DFT results

Calculations on α-GeTe (R3m) with r2SCAN yield a theoretical band gap of 0.40 eV. When it is measured, the optical gap is 0.5 eV.
Calculations on Ge with GFN1-xTB (tight binding) yield a density of states within about 0.4 eV of the Fermi level of 0.060 states/eV per atom, a shear modulus (Hill average) of 33.24 GPa, a Young's modulus (Hill average) of 86.01 GPa, an elastic constant C11 of 104.4 GPa, an elastic constant C12 of 51.99 GPa and an elastic constant C44 of 38.97 GPa. Experiment gives it a shear modulus of 52 GPa (300 K), a Young's modulus of 128 GPa, a C11 of 129.2 GPa (single crystal, 293 K, ultrasonic), a C12 of 48.3 GPa (single crystal, 300 K) and a C44 of 68 GPa (single crystal, 298 K, adiabatic).
Calculations on a (100) film of AlSb (about 14 Å thick, with Bi for the outermost Sb) with PW91 yield a work function of 4.05 eV.
With r2SCAN, we obtain for MoCrCa$_{2}$O$_{8}$ (I$\bar{4}$m2) (remark: doubtful) a formation energy of -2.61 eV/atom.
Calculations on AlCuTi$_{2}$ (Pmmm) with r2SCAN yield a volume of 15.0 Å³/atom.
With MS2, we obtain for the (0 1 0) surface of VTaO$_{5}$ (P2$_{1}$/m) (9.3 Å film) (remark: doubtful: it includes the strain energy of another functional's geometry) a surface energy of 0.77 J/m2.
With TPSS, we obtain for ordered WGe$_{0.4}$Si$_{1.6}$ (I4mm) a density of states within about 0.4 eV of the Fermi level of 0.156 states/eV per atom.
Calculations on a neutral antimony vacancy defect ($\mathrm{Vac_{Sb}}$) (next to 6 Te) in GeSb$_{2}$SeTe$_{3}$ (R3m) (under -1.5% of biaxial strain in the (0001) plane (on the ordered crystal's own axes), 28-atom cell, from the pure elements) with rVV10 yield a formation energy of 0.79 eV.